DFT results

[DFT (PBEsol)] orthorhombic MgSi (space group Pnma, orthorhombic): V/N = 18.7 Å³ per atom
[r2SCAN meta-GGA] orthorhombic ordered Ge₁.₅Si₁.₅C (space group Pmm2, orthorhombic), under an applied pressure of 4.5 GPa: maximum distance from Si to its first-shell neighbors = 2.295 Å, relative volume variation = -3.376 %
[LAK] cubic Al₄P₃N (space group P-43m, cubic) (remark: doubtful): electron band mass = 0.30 m0
[SCAN+rVV10] orthorhombic Ag₂CdGeS₂Te₂ (space group Fmm2, orthorhombic): N(E) within ~0.2 eV of EF = 0.059 states/eV per atom
[r2SCAN meta-GGA] zinc-blende GaSb (space group F-43m), at 3 GPa (remark: without LO-TO splitting): highest phonon wavenumber at q = 0 (without LO–TO splitting) = 239 1/cm [measured: GaSb (zinc blende, F-43m) at ambient pressure: highest zone-centre phonon = 225.6 cm⁻¹ (Raman scattering)]
[r2SCAN meta-GGA] orthorhombic VGe₃S₈ (space group Immm, orthorhombic) (remark: not the ground state; doubtful): mass per unit volume = 3.760 g/cm^3, average distance from each atom to its closest neighbor = 2.315 Å, lattice parameter a = 7.017 Å, lattice constant b = 8.122 Å, c = 8.142 Å, mean V–neighbor distance (6 nearest neighbors) = 2.344 Å
[MS2] Zn3Al (space group I4/mmm): V/N = 14.6 Å³ per atom
[r2SCAN meta-GGA] rhombohedral In₃PO₇ (space group R3m, rhombohedral) (remark: doubtful): directionally averaged hole effective mass (harmonic mean) = 2.872 m0
[r2SCAN meta-GGA] trigonal TiW₂ (space group P-3m1, trigonal): V/N = 15.9 Å³ per atom
[r2SCAN+D3(BJ)-ATM] tetragonal BeMg₂ZnTe₄ (space group P-42m, tetragonal): directionally averaged hole effective mass (harmonic mean) = 0.413 m0, maximum zone-centre vibrational frequency of the computational cell = 405.9 1/cm, mixing energy relative to BeZn₃Te₄ and BeMg₃Te₄ in the P-43m structure = 12.17 meV atom⁻¹
[DFT (PBEsol)] Sc4Sb3Se (space group Cmmm): K0 = 75 GPa
[rVV10] monoclinic Ti₂HgIBr₃ (space group Cm, monoclinic) (remark: doubtful: it includes the strain energy of another functional's geometry): mixing energy relative to Ti₂HgBr₄ and Ti₂HgI₄ in the C2/m structure = 0.707 meV atom⁻¹
[PET-OMAD-S (machine-learned potential)] BaMgCd (space group P-6m2) (remark: without LO-TO splitting): highest phonon wavenumber at q = 0 (without LO–TO splitting) = 177 1/cm
[DFT (PBEsol)] hexagonal Hf₄ZnAlN₂ (space group P-6m2, hexagonal): elastic tensor component C33 = 257.7 GPa, elastic tensor component C44 = 114.7 GPa, Poisson's ratio (Voigt–Reuss–Hill average) = 0.229, aggregate compressional wave velocity VP = 5.166 km/s, transverse acoustic velocity vT in polycrystalline form = 3.062 km/s, Debye characteristic temperature from elastic data = 406.6 K
[HSEsol] orthorhombic TaNi₂ (space group Cmmm, orthorhombic): calculated band-gap energy = 0.00 eV
[LDA (VWN)] Ni5Ag (space group P4/mmm), on the lattice of Pd5Ag (remark: doubtful: a control may not isolate what it is meant to, or may not be quite as described): magnetic moment per atom = 0.54 μB/atom
[PET-OMAD-S (machine-learned potential)] hexagonal WN₂ (space group P-6m2, hexagonal), biaxially strained by -2.4% in the (10-10) plane: V/N = 9.1 Å³ per atom [measured: unstrained WN2 (R-3m): volume = 13.18 Å³/atom (diffraction)]
[DFT (PBEsol)] tetragonal CaIrRuGe₂ (space group I-4m2, tetragonal), in the unit cell of CaCoRuGe₂ (remark: without LO-TO splitting): highest phonon wavenumber at q = 0 (without LO–TO splitting) = 292 1/cm
[HSE06+BSE] polar orthorhombic HfO₂ (space group Pca2₁, orthorhombic): binding energy of the lowest zero-momentum exciton = 0.583 eV, photon energy of the first optically allowed exciton resonance = 5.747 eV, index of refraction at 589 nm (excitons included) = 2.247 [measured: HfO2 (phase not stated): refractive index = 1.95 (infrared)]
[HSE06 hybrid DFT] cubic NaMoTl₂F₆ (space group Fm-3m, cubic): V/N = 16.5 Å³ per atom [measured: volume = 16.17 Å³/atom (diffraction)]
[WC] MoPt4 (space group I4/m): N(E) within ~0.2 eV of EF = 0.927 states/eV per atom
[DFT (PBEsol)] tetragonal Nb₅In (space group P4/mmm, tetragonal), +3.6% biaxial strain parallel to (001), zero out-of-plane strain: N(E) within ~0.2 eV of EF = 0.812 states/eV per atom, E_strained − E_unstrained = 51.95 meV atom⁻¹, average in-plane stress (σxx + σyy)/2 (tensile > 0) = 11.81 GPa
[r2SCAN+SOC] triclinic AlIn₅SbAs₅ (space group P1, triclinic) (remark: doubtful: it includes the strain energy of another functional's geometry): E_f = -0.22 eV atom⁻¹
[DFT (PBEsol)] rhombohedral Cr₃Co₄Zn (space group R-3m, rhombohedral): N(E) within ~0.2 eV of EF = 0.911 states/eV per atom, spin polarisation near the Fermi level = 91.60 %, G_VRH = 92.05 GPa, Hill Young's modulus EH = 244.6 GPa, elastic tensor component C11 = 413.0 GPa, elastic tensor component C12 = 174.6 GPa
[DFT (PBEsol)] rocksalt KCl: electron band mass = 0.44 m0 [measured: electron mass = 0.92 m_e (polaron, cyclotron resonance)]
[SevenNet-0 (machine-learned potential)] rhombohedral Ta₂V₂W₃ (space group R-3m, rhombohedral): K0 = 250 GPa
[r2SCAN-L] CuPN2 (space group I-42d), -1.6% biaxial strain in the (110) plane: calculated band-gap energy = 1.95 eV
[r2SCAN+rVV10] rhombohedral Ag₈SF₆ (space group R-3, rhombohedral), biaxially strained by +1.5% in the (10-10) plane: E_strained − E_unstrained = 0.557 meV atom⁻¹, average in-plane stress (σxx + σyy)/2 (tensile > 0) = 0.390 GPa
[DFT (PBEsol)] hexagonal La₂O₃ (space group P-3m1, trigonal), +1.5% uniaxial deformation along [1-100] (remark: without LO-TO splitting): highest phonon wavenumber at q = 0 (without LO–TO splitting) = 438 1/cm [measured: unstrained La2O3 (P-3m1): highest zone-centre phonon = 408 cm⁻¹ (single crystal, Raman spectroscopy)]
[r2SCAN meta-GGA] VNi2 (space group Cmcm): E_f = -0.22 eV atom⁻¹
[Stillinger-Weber (force field)] CdHg2Zn2Te5 (space group R3m): V/N = 31.5 Å³ per atom
[rVV10] monoclinic GaSnSe (space group C2/m, monoclinic): V/N = 29.7 Å³ per atom